According to DFT (r2SCAN), Ba₂Cu₂ZnO₂Se₂ (I4/mmm) has a D_calc of 6.566 g/cc, a mean nearest-neighbour (NN) spacing of 2.414 Å, a lattice constant a of 4.147 Å, a c of 19.32 Å and an average Zn-site bond length (4 nearest neighbors) of 2.074 Å. In the lab, Ba2Cu2ZnO2Se2 (I4/mmm) shows a = 4.209, c = 19.034 Å (295 K, powder X-ray diffraction). At the DFT (r2SCAN) level, Fe₂Ni₂In (R3̄m) shows a D_calc of 8.785 g/cc, a mean nearest-neighbour (NN) spacing of 2.478 Å, a lattice constant a of 4.116 Å, a c of 13.29 Å and an average In-site bond length (8 nearest neighbors) of 2.614 Å. According to DFT (r2SCAN), ZnSnSSe (R-3m) has a D_calc of 5.696 g/cc, a mean nearest-neighbour (NN) spacing of 2.710 Å, a lattice constant a of 3.920 Å, a c of 38.80 Å and an average Zn-site bond length (6 nearest neighbors) of 2.655 Å. According to hybrid DFT (HSE06), RbSr2TlI6 (R3) has a D_calc of 4.085 g/cc, a mean nearest-neighbour (NN) spacing of 3.343 Å, a lattice constant a of 8.770 Å, a c of 22.45 Å and an average bond length from Sr to its 6 closest atoms of 3.293 Å. According to hybrid DFT (HSE06), SrSe3 (P-421m) has a D_calc of 5.149 g/cc, a mean nearest-neighbour (NN) spacing of 2.593 Å, a lattice constant a of 7.180 Å, a c of 4.060 Å and a mean first-shell distance at the Se site of 2.369 Å. According to DFT (r2SCAN), Sn₆STe₅ (P3̄m1) has a D_calc of 6.198 g/cc, a mean nearest-neighbour (NN) spacing of 3.120 Å, a lattice constant a of 4.442 Å, a c of 21.68 Å and an average Sn-site bond length (6 nearest neighbors) of 3.139 Å. At the DFT (r2SCAN) level, Cd₄Zn₂SSe₅ (P3m1) shows a D_calc of 5.323 g/cc, a mean nearest-neighbour (NN) spacing of 2.532 Å, a lattice constant a of 4.183 Å, a c of 20.73 Å and an average Zn-site bond length (4 nearest neighbors) of 2.494 Å. According to DFT (r2SCAN), AcScSO₆ (P312) has a D_calc of 5.697 g/cc, a mean nearest-neighbour (NN) spacing of 1.820 Å, a lattice constant a of 5.105 Å, a c of 5.166 Å and an average S-site bond length (6 nearest neighbors) of 1.682 Å.